Computed values

| Formula | Symmetry | System | Theory | Remark | Result | lab value |
|---|---|---|---|---|---|---|
| PtAuPb2 | No. 166 | - | RPA@r2SCAN | - | E_form -0.03 eV per atom | - |
| Sc6InGaAl4N12 | No. 8 | - | hybrid DFT (HSE06) | - | calculated Eg 3.61 eV | - |
| Nb3C2 | No. 127 | - | hybrid DFT (HSE06) | - | density of states within about 0.2 eV of the Fermi energy 0.343 states/eV per atom; Voigt–Reuss–Hill shear modulus 159.6 GPa; isotropic Young's modulus in the Voigt–Reuss–Hill (VRH) scheme 403.9 GPa; C11 505.6 GPa; C12 192.2 GPa; C13 176.1 GPa | - |
| LaPd | Pnma | - | WC | - | density of states within about 0.2 eV of the Fermi energy 0.717 states/eV per atom | - |
| RbTaF6 | No. 166 | - | DFT (r2SCAN) | - | photon energy at which the absorption coefficient reaches 10 μm⁻¹ 7.157 eV; 589 nm reflectivity 4.170 %; refractive index at a wavelength of 589 nm 1.513; optical extinction coefficient at a wavelength of 589 nm 0.000; refractive index at a wavelength of 193 nm 1.809; optical extinction coefficient at a wavelength of 193 nm 0.000 | - |
| La4PdCuZn2 | P-6m2 | - | HSE06+D3(BJ) | doubtful: it relaxed to a cell whose proportions differ from the given one's by over 8% | calculated Eg 0.00 eV | - |
| RbKZnTe | No. 216 | cell parameters taken from RbKHgTe | MGGAC | - | calculated direct band gap 2.327 eV | - |
| V2WO8 | No. 1 | Cm ordered phase, 50% dissimilar pairs | PET-OMat-S (machine-learned potential) | - | E_rel (reference: Cm ordering, 20% unlike pairs) 38.05 meV atom⁻¹ | - |
| Sc4PtNi2Ga | R-3m | - | MACE-MPA-0 (machine-learned potential) | - | C44 38.85 GPa; polycrystalline Poisson's ratio ν (Hill average) 0.309; polycrystalline longitudinal sound velocity 4.879 km s⁻¹; speed of sound (shear waves, polycrystal) 2.564 km s⁻¹; θD from elastic constants 330.7 K | - |
| SnS | - | sheet, on the lattice of SnSe | DFT (r2SCAN) | doubtful: it relaxed to a cell whose proportions differ from the given one's by over 8% | VBM depth below vacuum 5.19 eV | - |
| Nb5Ir7 | Pmm2 | - | DFT (r2SCAN) | - | cell volume per atom 15.6 Å3/atom | - |
| Mg2CdSnSe4 | No. 25 | cell parameters taken from Mg2PbSnSe4 | hybrid DFT (HSE06) | - | calculated Eg 0.00 eV | - |
| V2Mn3CoSn2 | No. 160 | - | DFT (r2SCAN) | - | E_form 0.10 eV per atom | - |
| ZrSn2PtS8 | P3m1 | - | TASK | - | calculated direct band gap 1.797 eV | - |
| Pb2STe | I-42d | - | DFT-PBEsol | doubtful | mh* (harmonic average over directions) 0.560 m_0 | - |
| TaMo3Ni2Co2 | Fmm2 | - | r2SCAN+rVV10 | - | density of states within about 0.2 eV of the Fermi energy 0.716 states/eV per atom | - |
| TaNb3As2P2 | No. 8 | - | DFT-PBEsol | - | cell volume per atom 16.3 Å3/atom | - |
| TaMo2S3Se3 | Cm | - | rev-vdW-DF2 | - | density of states within about 0.2 eV of the Fermi energy 0.248 states/eV per atom | - |
| NiTi | No. 157 | - | DFT (r2SCAN) | doubtful: the average over energy may be far from the value at the Fermi level itself, and can even change the other way | density of states within about 0.4 eV of the Fermi energy 0.923 states/eV per atom | - |
| Mo2V2S3Te5 | P3m1 | - | DFT (LDA) | - | density of states within about 0.4 eV of the Fermi energy 0.437 states/eV per atom; DOS spin polarization near EF -11.18 %; maximum local spin moment 0.622 μB | - |
| Ta2Mn3Al | No. 123 | - | MACE-MPA-0 (machine-learned potential) | - | cell volume per atom 13.9 Å3/atom | - |
| chrysene (C18H12) | - | at 2 gigapascals | DFT (r2SCAN) | - | calculated Eg 2.41 eV | C18H12 (C2/c) at ambient pressure: optical gap = 3.3 eV (20 K, transmission EELS) |
| MgTaCo2 | No. 225 | cell parameters taken from MgTaRu2 | HSEsol | - | net magnetic moment μ 0.57 Bohr magnetons per atom | - |
| Sn3Si2 | No. 160 | - | DFT (r2SCAN) | - | calculated Eg 0.00 eV | - |